Computed values

Ba3MgNb2O9 (space group P-3m1), at 2.5 GPa by DFT (PBEsol) (remark: doubtful) → directional harmonic mean hole mass ⟨1/mh*⟩⁻¹ 1.216 mₑ
Sr2SnTiO6 (space group P4mm) by DFT (PBE) → volume 13.2 Å³/atom
NbMoS4, sheet, +1.5% uniaxial strain in its plane, at right angles to a shortest lattice vector by DFT (PBEsol) → WF 6.04 eV
Sn3C2Ge (space group P3m1), -1.2% biaxial strain in the (0001) plane by DFT (PBEsol) → ε⊥ (normal to the (0001) plane) 0.717 %
Pb2CaI6 (space group P3m1), +1.5% biaxial strain in the (0001) plane by r2SCAN+D3(BJ) → directional harmonic mean hole mass ⟨1/mh*⟩⁻¹ 0.888 mₑ
Hf2TiVO8 (space group Cm), +2% biaxial strain in the (100) plane, other dimensions held by DFT (PBEsol) → total magnetic moment per atom 0.08 Bohr magnetons per atom
PbHgTe2 (space group R-3m), at 2 GPa by DFT (PBE) → density of electronic states g(E) within roughly 0.2 eV on either side of the Fermi level 0.351 states/eV per atom, mean Fermi speed 6.639 10⁵ m/s
CdSnO2 (space group P4mm) by PBE+D3(BJ) → enthalpy of formation -1.01 eV/atom
SnMoS4 (space group P-6m2) by GW (G0W0@PBE) → calculated energy band gap 0.43 eV
Sn2PtS3Se3 (space group Cm), +0.8% biaxial strain in the (001) plane by r2SCAN+rVV10 → calculated energy band gap 1.13 eV
MgCdSe2 (space group P3m1) by PET-MAD-S 1.6 (machine-learned potential) → lowest Γ-point phonon frequency excluding acoustic modes (imaginary reported as negative) 51.12 1/cm
Zr2TaMoC4 (space group C2/m), -3% biaxial strain in the (100) plane by DFT (PBE) → density of electronic states g(E) within roughly 0.2 eV on either side of the Fermi level 0.306 states/eV per atom, E_strain 38.80 meV per atom, average of the two in-plane principal stresses (tension taken as positive) -18.22 GPa
Sb (space group Cmmm) by DFT (PBEsol) (remark: doubtful) → relative total energy (Pm-3m phase taken as zero) -20.45 meV per atom
wurtzite AlP (space group P63mc) by DFT (r2SCAN) → unit cell dimension a 3.866 angstrom, c 6.353 angstrom, crystal density 2.340 g/cm³, average nearest-neighbor distance 2.370 angstrom, closest interatomic contact involving aluminum 2.370 angstrom [measured: AlP (cubic, F-43m): density = 2.4 g/cm³ (300 K)]
TaMoSe4, ultrathin sheet, +1% uniaxial strain in its plane, at right angles to a shortest lattice vector by SCAN → density of electronic states g(E) within roughly 0.2 eV on either side of the Fermi level 0.490 states/eV per atom
WMo3N4 (space group P-3m1) by SCAN → density of electronic states g(E) within roughly 0.2 eV on either side of the Fermi level 0.322 states/eV per atom
ZrSn3Se8 (space group P-3m1), -0.75% biaxial strain in the (0001) plane by DFT-LDA → calculated direct band gap 0.646 eV
Zr4GeO10 (space group R-3m) by SevenNet-l3i5 (machine-learned potential) (remark: without LO-TO splitting) → highest-frequency Γ mode without LO–TO splitting 599 1/cm
Ga2PCl (space group Pmn21) by DFT (PBE) → crystal density 4.042 g/cm³, average nearest-neighbor distance 2.391 angstrom, unit cell dimension a 3.888 angstrom, b lattice parameter 8.550 angstrom, c 5.089 angstrom, mean first-shell distance at the Ga site 2.615 angstrom
Ga2AlPAs2 (space group I-4m2), -1.2% biaxial strain in the (100) plane by PBEsol+D3(BJ) → volume 21.3 Å³/atom
MnBi2Te4 (space group R-3m), +3% uniaxial strain along [11-20] by DFT-LDA (remark: not the ground state) → maximum atom-resolved spin moment 4.604 μB [measured: unstrained MnBi2Te4 (R-3m): ordered moment = 4.04 μB (for Mn, 10 K, neutron powder diffraction)]
ZnSnO2 (space group P4mm) by PBE0@PBE → calculated direct band gap 3.232 eV
Nb3VO8 (space group Cmmm), -1.2% uniaxial strain along [001] by DFT (r2SCAN) → unit cell dimension a 6.731 angstrom, b lattice parameter 6.796 angstrom, c 5.997 angstrom, crystal density 5.540 g/cm³, average nearest-neighbor distance 1.999 angstrom, min. V–1NN distance 1.985 angstrom
zinc blende CdSe, +1.5% biaxial strain in the (111) plane, other dimensions held by PBEsol0 → calculated energy band gap 1.68 eV [measured: unstrained CdSe (zincblende, F-43m): band gap = 1.7 eV (300 K)]